First-principles data

Cd9Dy3Ni2 (Immm) | PBE | lattice constant a 4.828 Å | lattice constant b 10.38 Å | lattice constant c 12.22 Å
GeN4Si2 (Cc), -3% uniaxial strain along [001], other dimensions held | GFN1-xTB (tight binding) | calculated smallest direct gap 3.893 eV
TaNb4N5 (Amm2) | LDA | density of states within about 0.2 eV of the Fermi level 0.114 states/eV per atom
1T-NbS2 | rVV10 | calculated band gap 0.0 eV; vs lab value: NbS2 (P63/mmc): band gap 0 eV (a metal, no gap)
AlGaIn2O4 (P-31m), -1.5% biaxial strain in the (0001) plane | PBE | energy relative to the unstrained cell 6.578 meV/atom | mean in-plane stress, positive in tension -5.428 GPa
6H-SiC (P63mc) | PBE+D3 | elastic constant C33 540.9 GPa | elastic constant C44 161.4 GPa | Poisson's ratio (Hill average) 0.167 | Vickers hardness (empirical estimate) 28.32 GPa | longitudinal speed of sound in a polycrystal 12.14 km/s | transverse speed of sound in a polycrystal 7.674 km/s; vs lab value: C33 565 GPa (6H, single crystal), C44 163 GPa (6H), Poisson's ratio 0.16 (α (mainly 6H), ceramic, pressureless sintered with B, residual graphite, density 3.163 g/cm3, ultrasonic wave speeds), Vickers hardness 25 GPa (6H, approximate value, substrate in annealed joint), longitudinal speed of sound 13260 m/s (6H, 300 K); SiC (phase not stated): transverse speed of sound 7.6 km/s (macroscopically isotropic)
CN2Sr (R-3m), on the lattice of CaCN2 | HSE06@PBE | calculated smallest direct gap 5.429 eV
In6P5As (Pm), +2% biaxial strain in the (001) plane | HSE06 | calculated smallest direct gap 1.015 eV
Al2B3GaN6 (P3m1) | SevenNet-l3i5 (machine-learned potential) (remark: without LO-TO splitting) | highest zone-center phonon frequency 1127 cm-1
Cu3FeSi4 (R3) | PET-OMat-S (machine-learned potential) (remark: without LO-TO splitting) | highest zone-center phonon frequency 329 cm-1
β-MnO2 (P42/mnm) | MACE-MPA-0 (machine-learned potential) (remark: not the ground state) | volume 10 Å³/atom; vs lab value: volume 9.24 Å³/atom (diffraction)
Sr2ScS3F (I4mm), at 1.5 GPa | PBE | change in volume -2.611 %
NbO4Y (P-4m2), at 5 GPa | LDA | calculated smallest direct gap 1.980 eV; vs lab value: NbO4Y (monoclinic fergusonite, C2/c) at ambient pressure: band gap 4.55 eV (powder, UV-vis diffuse reflectance)
NaLiSe2 (P63/mmc) | r²SCAN | volume 22 Å³/atom
Ba2CaMoO6 (Fm-3m) | PET-MAD-S 1.6 (machine-learned potential) | longitudinal speed of sound in a polycrystal 5.982 km/s | transverse speed of sound in a polycrystal 3.407 km/s | elastic Debye temperature 459.9 K
CaS6Sb2Ti (R3) | PBEsol | volume 23 Å³/atom
Hf2Rh (I4/mcm), +2% biaxial strain in the (100) plane, other dimensions held | LDA | calculated band gap 0.0 eV; vs lab value: unstrained Hf2Rh (Ti2Ni type, Fd-3m): band gap 0 eV (a metal, no gap)
hessite (Ag2Te), -1.5% biaxial strain in the (010) plane | PBEsol | volume 22 Å³/atom; vs lab value: unstrained Ag2Te (P21/c): volume 22.58 Å³/atom (295 K, diffraction)
fluorite-type NiSi2 | BLYP | volume 14 Å³/atom; vs lab value: volume 13.17 Å³/atom (diffraction)
As2CoMnV2 (R3m), -4.5% biaxial strain in the (11-20) plane | MS2 | calculated smallest direct gap 0.399 eV
L12 Ni3Fe (Pm-3m), +2% biaxial strain in the (001) plane | PBEsol | net magnetic moment 1.2 μB/atom; vs lab value: unstrained Fe0.25Ni0.75 (Pm-3m): saturation moment per atom 1.22 μB (single crystal, 300 K, atomically ordered, volume magnetization)
CuInO2 (R3m) | LDA | volume 13 Å³/atom; vs lab value: CuInO2 (R-3m): volume 13.60 Å³/atom (diffraction)
BaS3Zr (P3m1) | optB88-vdW | formation energy -1.9 eV/atom
Mo2O7SeVW (Cm) | LDA | density of states within about 0.4 eV of the Fermi level 0.181 states/eV per atom
anti-CdI2-type CTa2, +2.4% biaxial strain in the (0001) plane | r²SCAN | density of states at the Fermi level 0.244 states/eV per atom | mean Fermi velocity 4.508 10⁵ m/s
Cr2MnO4 (I41md), -1.5% biaxial strain in the (100) plane | rigid-ion Morse (force field) | volume 11 Å³/atom; vs lab value: unstrained Cr2MnO4 (Fd-3m): volume 10.72 Å³/atom (diffraction)
Cu2F6Mn2O (Fd-3m) | PBE+U | calculated gap between filled and empty bands at the mesh's k-points, which can be wider than the band gap (0 if under 0.1 eV) 0.00 eV
Ta2WPtSe8 (P3m1) | r²SCAN | density of states within about 0.4 eV of the Fermi level 0.491 states/eV per atom
O6Sr2TiZr (P4/mmm), at 4 GPa | PBEsol | volume 13 Å³/atom
AlMg4NbO8 (I-4), +1.12% shear strain between [001] and [100] | PBE (remark: doubtful) | hole mass (harmonic mean over directions) 2.992 m_e
MnFe2Ni9 (Cmmm) | PBEsol | volume 11 Å³/atom
Cr2N (P-31m), on the lattice of Ta2N | PBEsol | net magnetic moment 0.4 μB/atom